Computed values

## tetragonal NaHgSbS4 (space group I-4)
HSE12s results
min. optical phonon freq. at Γ (imag. as negative): 39.75 cm^-1

## cubic PdAlSb (space group F-43m)
HSE results
min. optical phonon freq. at Γ (imag. as negative): 163.5 cm^-1

## WPt2Ni (space group I-4m2)
HSE results
min. optical phonon freq. at Γ (imag. as negative): 127.7 cm^-1

## orthorhombic Ca2PF (space group Pmmn), (001)-plane biaxial strain: +3%
r²SCAN results
min. optical phonon freq. at Γ (imag. as negative): 88.66 cm^-1

## tetragonal AgIn5Te8 (space group P-42m)
GGA-PBEsol results
min. optical phonon freq. at Γ (imag. as negative): 28.44 cm^-1
average lattice thermal conductivity at 300 K: 1.568 W/(m·K)
κph(300 K) perpendicular to the c axis: 1.816 W/(m·K)
c-axis phonon thermal conductivity κph at T = 300 K: 1.072 W/(m·K)
average lattice thermal conductivity of the isotopically pure crystal at 300 K: 1.579 W/(m·K)
experimental value: thermal conductivity 1.08 W/(m K) (polycrystal, 295 K, laser flash)

## CeAg2Ga (space group Fm-3m)
GGA-PBEsol results
min. optical phonon freq. at Γ (imag. as negative): 94.23 cm^-1

## trigonal Hf2NbC3 (space group P-3m1), ε = +1.6% along [0001], all other strain components zero
HSE results
min. optical phonon freq. at Γ (imag. as negative): 114.6 cm^-1

## tetragonal SnGe7C2 (space group I-4m2), (100)-plane biaxial strain: +1%
r²SCAN results
min. optical phonon freq. at Γ (imag. as negative): 43.42 cm^-1

## Ba2Zn4Al2SiGe (space group Amm2), -2.25% uniaxial strain along [001], other dimensions held
GGA-PBEsol results
min. optical phonon freq. at Γ (imag. as negative): 51.60 cm^-1

## orthorhombic Sn3Si2Ge (space group Imm2)
PBE0-1/3 results
min. optical phonon freq. at Γ (imag. as negative): 69.97 cm^-1

## orthorhombic Sc4AsSb3 (space group Cmmm)
HSE results
min. optical phonon freq. at Γ (imag. as negative): 76.11 cm^-1

## tetragonal CaRhNiPb2 (space group I-4m2)
GGA-PBEsol results
min. optical phonon freq. at Γ (imag. as negative): 41.07 cm^-1